DFT results

Compound & Symmetry & System & Theory & Result & experiment \\
\hline
B-vanadium(V) oxide & - & - & HSE & calculated least direct gap 2.81 eV & V2O5 (Pmmn): smallest direct gap 2.3 eV (powder, diffuse reflectance) \\
TiV$_2$O$_6$ & Cm, no. 8 & - & r²SCAN+U & largest atomic moment 0.78 μB; magnetisation 0.00 T; lead of parallel spins over the best other order -1 meV per magnetic atom & - \\
GaAlTeO$_6$ & P4$_2$nm, no. 102 & - & r²SCAN & shear modulus 130 GPa; Young's modulus 325 GPa & - \\
Cu$_4$Zn$_3$Ga & Im-3m, no. 229 & - & r²SCAN & root-mean-square Fermi velocity 12.93 10⁵ m/s; plasma frequency along a 8.49 eV; plasma frequency along b 8.49 eV; plasma frequency along c 8.49 eV & - \\
MgZrTi2N4 & P4/mmm & - & r²SCAN & shear modulus 191 GPa; Young's modulus 458 GPa & - \\
CuAu-ordered copper aluminum sulfide & - & - & r²SCAN & magnetic moment 0.00 μB per atom & - \\
LiCd$_5$As$_3$Se & Ibca, no. 73 & - & r²SCAN+rVV10 & density 5.87 g/cm³; energy above competing phases 33 meV/atom; cohesive energy 2.38 eV/atom & - \\
ZnBe$_2$Te$_3$ & P3m1, no. 156 & - & r²SCAN+rVV10 & density 5.31 g/cm³; energy above competing phases 25 meV/atom; cohesive energy 3.29 eV/atom & - \\
Li$_8$CuAg$_2$AuSb$_4$ & I-42m, no. 121 & - & r²SCAN & magnetic moment 0.00 μB per atom & - \\
ScMgB$_4$ & Immm, no. 71 & spin-orbit: if heavy & r²SCAN & phonon-limited resistivity at 300 K along the best direction in r2SCAN, with any correction for spin-orbit coupling 13.19 μΩ cm; ratio of the highest to the lowest resistivity by direction in r2SCAN, with any correction for spin-orbit coupling 3.38; phonon-limited resistivity at 77 K by Ziman's formula in r2SCAN, with any correction for spin-orbit coupling 0.55 μΩ cm; rise of the phonon-limited resistivity with temperature at 300 K 0.576 % per K; Drude lifetime of the electrons at 300 K in r2SCAN, with any correction for spin-orbit coupling 16.6 fs; plasma energy in r2SCAN, with any correction for spin-orbit coupling 3.49 eV & - \\
Pt$_2$S$_5$ & Pmmm, no. 47 & - & r²SCAN+rVV10 & width of the clear window above the lowest plasmon 0.00 eV; width of the hyperbolic range of photon energy 0.50 eV; chroma C* 9; lightness L* 68; redness a* -2; yellowness b* -8 & - \\
CdIn & R-3m, no. 166 & - & LDA & bulk modulus 55 GPa & - \\